DFT results

Within PBEsol, KMgAs [P4/nmm] is found to have a V/N of 26.4 Å^3/atom. Within PET-MAD-S 1.6 (machine-learned potential), antiperovskite Na3OCl is found to have a V/N of 17.7 Å^3/atom. In the lab, it shows a volume of 18.18 Å³/atom (diffraction). Within MACE-MPA-0 (machine-learned potential), TaNbMo2 [Fm-3m] is found to have a V/N of 16.9 Å^3/atom. ZrSiC2 [P3m1] was studied in r2SCAN, where its V/N equals 13.4 Å^3/atom. TaTi2C3 [P-3m1] was studied in PET-OMAD-S (machine-learned potential), where its V/N equals 10.2 Å^3/atom. B1 NaI was studied in PET-OMAD-S (machine-learned potential), where its V/N equals 32.9 Å^3/atom. In experiments on NaI (Fm-3m), the volume is 33.90 Å³/atom (diffraction). Within r2SCAN, Hf2TiC3 [P-3m1] is found to have a V/N of 11.7 Å^3/atom. Within RPBE, beta-LiAl [Fd-3m] (at 5 GPa) is found to have a V/N of 15.0 Å^3/atom. VZrC2 [R3m] was studied in MACE-MPA-0 (machine-learned potential), where its V/N equals 13.8 Å^3/atom. Within PET-OMat-S (machine-learned potential), rocksalt YAs [Fm-3m] is found to have a V/N of 24.8 Å^3/atom. When YAs (Fm-3m) is measured, the volume is 24.21 Å³/atom (diffraction). hexagonal CrSi2 was studied in PBEsol, where its V/N equals 11.6 Å^3/atom. Experiment gives CrSi2 (P6222) a volume of 12.02 Å³/atom (diffraction). Within PBEsol, cubic BAs [F-43m] ((111) in-plane biaxial strain of +2.4%) is found to have a V/N of 14.2 Å^3/atom. Experiment gives unstrained BAs (F-43m) a volume of 13.63 Å³/atom (diffraction). β-Sn was studied in GFN1-xTB (tight binding), where its V/N equals 22.2 Å^3/atom. Experimentally, it has a volume of 27.05 Å³/atom (diffraction). Within LDA, carobbiite (KF) is found to have a V/N of 17.3 Å^3/atom. Experimentally, it has a volume of 19.11 Å³/atom (diffraction). Within spline MEAM (force field), diamond cubic Si (at a pressure of 8 GPa) is found to have a V/N of 17.9 Å^3/atom. Experiment gives Si (Fd-3m) at ambient pressure a volume of 20.02 Å³/atom (diffraction). Within PBEsol, wurtzite BP is found to have a V/N of 11.6 Å^3/atom. Measurements on BP (F-43m) find a volume of 11.68 Å³/atom (diffraction).